Simulation summary

HPbOI (space group C2/m) was studied in evGW@r2SCAN, where its calculated VBM–CBM gap equals 3.6 eV.
InGaZnO₄ (indium gallium zinc oxide) (space group R3m, no. 160) (-0.75% [11̄00] uniaxial strain) was studied in DFT-LDA, where its calculated VBM–CBM gap equals 1.3 eV. When unstrained InGaZnO4 (phase not stated) is measured, the band gap is 3.4 eV.
HfSn₂S₆ (space group R3̄, no. 148) was studied in r2SCAN meta-GGA, where its calculated VBM–CBM gap equals 1.0 eV.
MgGeO₃ (magnesium metagermanate) (space group P2₁/m, no. 11) (under biaxial strain of +3.6% in the (001) plane, other dimensions fixed) was studied in r2SCAN+D3(BJ), where its calculated VBM–CBM gap equals 3.6 eV. When unstrained MgGeO3 (Pbca) is measured, the optical gap is 5.68 eV (polycrystal, 295 K, diffuse reflectance).
Cu₂SiS₂Te (space group Imm2, no. 44) (pressure: 16 GPa) was studied in DFT-LDA, where its calculated VBM–CBM gap equals 0.6 eV.
Within DFT (PBEsol), K₃SbTe₃ (space group R3m, no. 160) is found to have a calculated VBM–CBM gap of 0.7 eV.
Hf₃S₂SeTe₃ (space group R3, no. 146) ((0001) biaxial strain, ε = -2%) was studied in DFT-LDA, where its calculated VBM–CBM gap equals 0.0 eV.
RuRh4Al5 (space group P4/m) was studied in HSE06 hybrid DFT, where its calculated VBM–CBM gap equals 0.0 eV.
Within HSE06+D3(BJ), AsOF (space group Pna2₁, no. 33) is found to have a calculated VBM–CBM gap of 5.4 eV.
Within HSE06 hybrid DFT, CdZn₂S₃ (space group P31m, no. 157) is found to have a calculated VBM–CBM gap of 2.8 eV.
Within HSE06 hybrid DFT, ZnBeSi₂As₄ (space group I4̄, no. 82) is found to have a calculated VBM–CBM gap of 1.8 eV.
SrGa₃ (space group R3̄m, no. 166) was studied in WC, where its calculated VBM–CBM gap equals 0.0 eV.
NbNiAl₂ (space group Pmmn, no. 59) was studied in HSE06 hybrid DFT, where its calculated VBM–CBM gap equals 0.0 eV.
Within HSE12s, WTi4C5 (space group I4/m) is found to have a calculated VBM–CBM gap of 0.0 eV.
MgNiO₂ (space group Pmmm, no. 47) (-4.5% [001] uniaxial strain) was studied in DD-RSH-CAM, where its calculated VBM–CBM gap equals 5.5 eV.
Mg2La2Ag2Si3Ge (space group C2) was studied in vdW-DF-cx, where its calculated VBM–CBM gap equals 0.0 eV.
Within DFT (PBEsol), CdGa₂SiAs₄ (space group I4̄2m, no. 121) is found to have a calculated VBM–CBM gap of 0.3 eV.
TlPS₂Se₂ (space group C2, no. 5) (in the InPS₂Se₂ lattice) was studied in DFT (PBEsol), where its calculated VBM–CBM gap equals 0.6 eV.
ZrAg₂In (space group P4mm, no. 99) was studied in DFT-LDA, where its calculated VBM–CBM gap equals 0.0 eV.
Within r2SCAN+D3(BJ), TeSe₂ (space group C2/m, no. 12) (+2% [001] uniaxial strain) is found to have a calculated VBM–CBM gap of 0.3 eV.
Within GW (G0W0 from HSE06), In₂GaP₂Sb (space group I4̄m2, no. 119) is found to have a calculated VBM–CBM gap of 0.9 eV.
GdZn₂Al₂ (space group I4/mmm, no. 139) was studied in WC, where its calculated VBM–CBM gap equals 0.0 eV.
Ba₂ZrGeO₆ (space group Fm3̄m, no. 225) (in the Ba₂ZrSnO₆ lattice) was studied in r2SCAN+rVV10, where its calculated VBM–CBM gap equals 3.6 eV.
Within DFT-LDA, ZrAu₂Zn (space group Fm3̄m, no. 225) is found to have a calculated VBM–CBM gap of 0.0 eV.